HfNiGe [F-43m], (110) surface, 12.3 Å film by r2SCAN+rVV10 (remark: doubtful: the gap is so narrow that the bands may be crossed or inverted) -> theoretical bandgap energy 0.1 eV
La2Ir2Cu [Immm] by PBEsol -> theoretical bandgap energy 0.0 eV
NiAuSnSb, (11-20) film, roughly 10 angstroms thick, using the ordered phase's crystallographic axes, outermost tin atoms replaced by germanium by r2SCAN -> theoretical bandgap energy 0.0 eV
ZrInTe [I4/mmm], (100) surface, 4.0 Å film by r2SCAN -> theoretical bandgap energy 0.0 eV
kesterite Cu$_2$ZnGeSe$_4$ by HSE06 -> theoretical bandgap energy 1.1 eV; vs observed: band gap 1.38 eV (powder, diffuse reflectance)
monoclinic fergusonite LuNbO$_4$, (010) facet, film thickness 16.2 Å by HSE06 -> theoretical bandgap energy 5.0 eV
Ag$_7$In$_6$ [R$\bar{3}$m, no. 166] by r2SCAN+D4 -> theoretical bandgap energy 0.0 eV
FrLi$_2$As [Pmmn, no. 59], (010) facet, film thickness 17.6 Å by TM -> theoretical bandgap energy 0.5 eV
Pd$_2$B [Pnnm, no. 58], (010) facet, film thickness 10.2 Å by HSE06 -> theoretical bandgap energy 0.0 eV
ScAuIn [P$\bar{6}$m2, no. 187], (11$\bar{2}$0) facet, film thickness 11.6 Å by HISS -> theoretical bandgap energy 0.0 eV
MgSnSi$_2$O$_6$ [R3, no. 146], sheet, 1L by PBEsol+D3(BJ) -> theoretical bandgap energy 3.7 eV
MgCdHgTe3 [Cm], (010) surface, 9.2 Å film by HSE06 -> theoretical bandgap energy 2.2 eV
V$_3$W$_3$Ge$_2$ [R32, no. 155], (10$\bar{1}$0) facet, film thickness 3.9 Å by HSE06 -> theoretical bandgap energy 0.0 eV
SiS$_2$, (010) film, film thickness ~12 Å by PBEsol -> theoretical bandgap energy 2.5 eV
Co$_3$Cu [P4/mmm, no. 123], (110) facet, film thickness 5.2 Å by HSE06 -> theoretical bandgap energy 0.0 eV
BaO$_6$Cl$_2$ [Fdd2, no. 43], (010) facet, film thickness 6.7 Å by r2SCAN+rVV10 -> theoretical bandgap energy 5.9 eV
Ti$_3$SiC, (001) film, roughly 12 angstroms thick, using the ordered phase's crystallographic axes, outermost titanium atoms replaced by tantalum by PBEsol -> theoretical bandgap energy 0.0 eV
Hf2Zr2CN [Cmmm], (100) surface, 7.5 Å film by PBEsol -> theoretical bandgap energy 0.0 eV
HfNb$_6$Mo$_2$ [C2/m, no. 12] by HSE06 -> theoretical bandgap energy 0.0 eV
Pt$_5$In, (010) film, around 12 angstroms thick, outermost platinum swapped out for copper by HISS -> theoretical bandgap energy 0.0 eV
FrPbCO$_3$F [P$\bar{6}$m2, no. 187], (11$\bar{2}$0) facet, film thickness 13.5 Å by N12-SX (remark: doubtful: the cells may differ in a second way, such as a distortion that only some of them made, so their differences needn't come from the stated change) -> theoretical bandgap energy 4.9 eV
Ca3Pt2In3 [P-62m], (10-10) surface, 6.4 Å film by v2-sregTM -> theoretical bandgap energy 0.0 eV
Mg$_4$Au$_6$InHg [P2/m, no. 10] by HSE06 -> theoretical bandgap energy 0.0 eV
InNiSb [F-43m], (110) surface, 6.6 Å film by PBEsol -> theoretical bandgap energy 0.0 eV
Rh$_8$Co [I4/mmm, no. 139] by HISS (remark: not the ground state) -> theoretical bandgap energy 0.0 eV
SrMg2Sn2 [P4/nmm] by PBEsol -> theoretical bandgap energy 0.0 eV
RbAgS$_3$, (001) film, roughly 10 angstroms thick, using the ordered phase's crystallographic axes, outermost sulfur atoms replaced by tellurium by r2SCAN -> theoretical bandgap energy 1.6 eV
KAlS2 [C2/c], (001) surface, 7.6 Å film by HSE06 -> theoretical bandgap energy 4.0 eV
V$_4$N$_3$ [I4/mmm, no. 139], (100) facet, film thickness 10.1 Å by HSE06 -> theoretical bandgap energy 0.0 eV
Ta$_3$WRu$_2$ [P4/mmm, no. 123] by PBEsol+DMFT -> theoretical bandgap energy 0.0 eV
Sc$_4$C$_2$F$_3$ [P$\bar{3}$m1, no. 164] by r2SCAN+D3(BJ) -> theoretical bandgap energy 0.0 eV
Ba$_2$InO$_3$Cl [P4/nmm, no. 129] by HSE06 -> theoretical bandgap energy 3.4 eV